First-principles data

Within r2SCAN, Ca<sub>2</sub>LaAgSe<sub>4</sub> [Cmmm] (remark: doubtful) is found to have a conduction-band effective mass of 0.58 mₑ.
NiPdZn10 [Imm2] (+0.75% uniaxial strain along [010]) was studied in r2SCAN, where its distance from Zn to its farthest first-shell neighbor equals 2.794 Å and its average Poisson strain equals -0.267 %.
La<sub>2</sub>GaAl<sub>2</sub>Sn [P-6m2] was studied in LAK, where its DOS within ~0.2 eV of E<sub>F</sub> equals 0.371 states/eV per atom.
CaCu<sub>2</sub>Zn<sub>3</sub>O<sub>6</sub> [P31m] was studied in r2SCAN, where its DOS within ~0.4 eV of E<sub>F</sub> equals 0.255 states/eV per atom, its DOS spin polarization near E<sub>F</sub> equals -79.60 %, its G<sub>VRH</sub> equals 15.50 GPa, its polycrystalline Young's modulus (Hill) equals 44.75 GPa, its elastic modulus C<sub>11</sub> equals 166.0 GPa and its elastic modulus C<sub>12</sub> equals 114.6 GPa.
Within r2SCAN, Mg<sub>2</sub>NbN<sub>3</sub> [C2/c] (at the lattice parameters of Mg<sub>2</sub>SbN<sub>3</sub>) is found to have a mean distance to the closest neighbouring atom of 2.017 Å and an average distance from the Nb site to its 5 nearest neighbors of 2.057 Å.
AgSnGaF6 [P3] (+0.75% biaxial strain in the (0001) plane) was studied in r²SCAN+rVV10, where its unit-cell parameter a equals 5.603 Å, its unit-cell parameter c equals 4.327 Å, its density equals 5.791 g/cm3, its mean distance to the closest neighbouring atom equals 2.028 Å, its min. Sn–1NN distance equals 2.382 Å and its distance from Sn to its farthest first-shell neighbor equals 2.474 Å.
Within r2SCAN, Ca<sub>7</sub>Bi<sub>3</sub>O<sub>2</sub> [I4/mmm] ((001)-plane biaxial strain: +2.4%) is found to have a theoretical band gap of 0.0 eV.
Within r2SCAN, Ag<sub>3</sub>PSe<sub>4</sub> [Pmn2<sub>1</sub>] is found to have a volume of 24 Å³/atom.
HfGe<sub>2</sub>SiO<sub>8</sub> [Cmmm] was studied in PBEsol, where its hole effective mass m<sub>h</sub>* harmonically averaged over directions equals 1.690 mₑ.
C<sub>4</sub>H<sub>8</sub>Cl<sub>2</sub>N<sub>8</sub>Zn [P2<sub>1</sub>/c] was studied in r²SCAN+rVV10, where its volume equals 11 Å³/atom. Measurements on it find a volume of 12.12 Å³/atom (293 K, diffraction).
Within PET-MAD-S 1.6 (machine-learned potential), Pd2Ge [P63/mmc] (remark: doubtful: the cell is unstable against strain in DFT) is found to have an elastic modulus C<sub>11</sub> of 191.1 GPa, an elastic modulus C<sub>12</sub> of 215.5 GPa, an elastic modulus C<sub>13</sub> of 121.2 GPa, an elastic modulus C<sub>33</sub> of 210.8 GPa and an elastic modulus C<sub>44</sub> of 33.69 GPa.
Ti<sub>4</sub>AuTl<sub>3</sub> [P4/mmm] was studied in PBEsol, where its wavenumber of the lowest-lying optical phonon at the Brillouin zone centre (negative if imaginary) equals 47.09 1/cm.
Within WC, SrHOF [P63mc] (+4.5% shear strain between [1-100] and [11-20]) is found to have a strain-induced change in total energy of 0.972 meV atom⁻¹ and a σ<sub>shear</sub> of 0.495 GPa.
Ru<sub>3</sub>PtNiAl<sub>5</sub> [P4mm] was studied in rev-vdW-DF2, where its DOS within ~0.2 eV of E<sub>F</sub> equals 0.419 states/eV per atom.
Within HSE06+D3, C<sub>9</sub>H<sub>6</sub>FNO<sub>3</sub>S [P-1] is found to have a theoretical band gap of 4.2 eV.
LaPdCuZn [R3m] was studied in PBEsol, where its DOS within ~0.2 eV of E<sub>F</sub> equals 0.604 states/eV per atom, its average electron speed at the Fermi level equals 4.897 10⁵ m/s, its G<sub>VRH</sub> equals 31.07 GPa, its polycrystalline Young's modulus (Hill) equals 82.88 GPa, its elastic modulus C<sub>11</sub> equals 141.2 GPa and its elastic modulus C<sub>12</sub> equals 66.31 GPa.